ordered Ba₀.₂₅Sr₀.₇₅O [Cmmm, No. 65], Pb incorporated on the Ba sublattice (Pb_Ba), 1 out of 4
functional: DFT-r2SCAN
unit-cell parameter a: 7.418 Å
b-axis lattice constant: 10.48 Å
c: 3.699 Å
average distance from the dopant site to its 6 nearest neighbors: 2.645 Å
lattice volume change on a per-atom basis: -1.250 %

Sr₃Cu₂Ga₇ [C2/m, No. 12]
functional: DFT-r2SCAN
unit-cell parameter a: 9.813 Å
b-axis lattice constant: 5.669 Å
c: 9.269 Å

YNb₂B₆ [P6/mmm, No. 191]
functional: DFT-r2SCAN
unit-cell parameter a: 5.458 Å
c: 3.490 Å
calculated density: 6.262 g/cc
average nearest-neighbor distance: 2.010 Å
shortest interatomic distance: 1.754 Å

anti-ThCr2Si2-type La₂BiO₂, Cd incorporated on the Bi sublattice (Cd_Bi), 1 out of 5
functional: DFT-r2SCAN
unit-cell parameter a: 4.113 Å
c: 13.85 Å
average distance from the dopant site to its 20 nearest neighbors: 3.879 Å
lattice volume change on a per-atom basis: -0.937 %

CaLa₃Bi₄ [Pm3̄m, No. 221]
functional: DFT-r2SCAN
unit-cell parameter a: 6.627 Å

Zr₃InB [Pm3̄m, No. 221]
functional: DFT-r2SCAN
unit-cell parameter a: 4.657 Å

Hf2Zr2NbN5 [Imm2]
functional: DFT-PBEsol
unit-cell parameter a: 3.175 Å
b-axis lattice constant: 4.505 Å
c: 15.91 Å
calculated density: 10.25 g/cc
average nearest-neighbor distance: 2.228 Å
shortest interatomic distance: 2.198 Å

ordered Ta₂.₅Nb₀.₅Rh [P4̄m2, No. 115], Ti incorporated on the Nb sublattice (Ti_Nb), 1 out of 4
functional: DFT-r2SCAN
unit-cell parameter a: 5.144 Å
c: 5.112 Å
average distance from the dopant site to its 14 nearest neighbors: 2.976 Å
lattice volume change on a per-atom basis: -0.361 %

Ru₅Co [P3̄m1, No. 164], Cu incorporated on the Co sublattice (Cu_Co), 25% Cu substitution
functional: DFT-PBEsol
unit-cell parameter a: 2.674 Å
c: 25.10 Å
average distance from the dopant site to its 12 nearest neighbors: 2.655 Å
lattice volume change on a per-atom basis: 0.511 %

ordered Sn₀.₅Ge₀.₅N [Ima2, No. 46], Sb incorporated on the Sn sublattice (Sb_Sn), 1 out of 8
functional: DFT-PBEsol
unit-cell parameter a: 5.619 Å
b-axis lattice constant: 7.681 Å
c: 5.086 Å
average distance from the dopant site to its 3 nearest neighbors: 2.213 Å
lattice volume change on a per-atom basis: -0.479 %

ordered Sr₀.₂₅Ca₀.₇₅Ag₂Al₂ [I4mm, No. 107]
functional: DFT-r2SCAN
remark: doubtful: the k-mesh, or the interpolation on it, may be too coarse
unit-cell parameter a: 6.172 Å
c: 22.04 Å

ordered Mg₀.₈₇₅Zn₀.₁₂₅O [P4/mmm, No. 123]
functional: DFT-HSE06
unit-cell parameter a: 4.211 Å
c: 8.426 Å

cubic perovskite BaMoO3 [Pm-3m], K substituting for Ba, 25% K
functional: DFT-r2SCAN
unit-cell parameter a: 4.011 Å
average distance from the dopant site to its 12 nearest neighbors: 2.848 Å
lattice volume change on a per-atom basis: -2.049 %

Sn3Ge4Se2Te5 [Cm]
functional: DFT-r2SCAN
unit-cell parameter a: 7.865 Å
b-axis lattice constant: 4.243 Å
c: 24.52 Å

AgNO₃ [R3̄c, No. 167]
functional: DFT-HSE06
unit-cell parameter a: 5.224 Å
c: 17.70 Å
observed: a = 5.203, c = 17.045 Å (calcite type (NaNO3 structure), hexagonal cell, 437 K)

CrCoGe [P6₃/mmc, No. 194]
functional: DFT-r2SCAN
unit-cell parameter a: 4.051 Å
c: 5.301 Å
observed: a = 4.092, c = 5.145 Å (300 K, diffraction)

ordered W₀.₂Mo₀.₈S₀.₈Se₁.₂, Br incorporated on the Se sublattice (Br_Se) (site 1 of 6) in a sheet, 1 out of 12
functional: DFT-PBEsol
unit-cell parameter a: 3.222 Å
b-axis lattice constant: 27.78 Å
thickness between the outermost atoms: 3.711 Å
average distance from the dopant site to its 3 nearest neighbors: 2.645 Å
relative change in area per atom: 0.001 %

Y₂Pt₃AlSi₄ [P4̄m2, No. 115]
functional: DFT-r2SCAN
unit-cell parameter a: 4.053 Å
c: 10.45 Å

Sr4Pt2Au [R-3m]
functional: DFT-r2SCAN
unit-cell parameter a: 5.239 Å
c: 25.77 Å

L12 PtCu₃, Sn incorporated on the Pt sublattice (Sn_Pt), 1 out of 8
functional: DFT-r2SCAN
unit-cell parameter a: 3.699 Å
average distance from the dopant site to its 12 nearest neighbors: 2.658 Å
lattice volume change on a per-atom basis: 1.259 %

Y5AgZn2 [Fmmm], La substituting for Y (15-fold site), 1 in 20
functional: DFT-r2SCAN
unit-cell parameter a: 10.47 Å
b-axis lattice constant: 10.46 Å
c: 15.35 Å
average distance from the dopant site to its 15 nearest neighbors: 3.606 Å
lattice volume change on a per-atom basis: 0.828 %

AgAlS₂ [Pna2₁, No. 33]
functional: DFT-r2SCAN
unit-cell parameter a: 6.597 Å
b-axis lattice constant: 8.006 Å
c: 6.456 Å

zircon-type BiVO₄, Hf incorporated on the Bi sublattice (Hf_Bi), 1 out of 6
functional: DFT-r2SCAN
unit-cell parameter a: 7.200 Å
c: 6.404 Å
average distance from the dopant site to its 8 nearest neighbors: 2.253 Å
lattice volume change on a per-atom basis: -3.362 %

MnPt₃ [P6₃/mmc, No. 194], Cr incorporated on the Mn sublattice (Cr_Mn), 25% Cr substitution
functional: DFT-PBEsol
unit-cell parameter a: 5.462 Å
c: 4.489 Å
average distance from the dopant site to its 12 nearest neighbors: 2.728 Å
lattice volume change on a per-atom basis: -0.598 %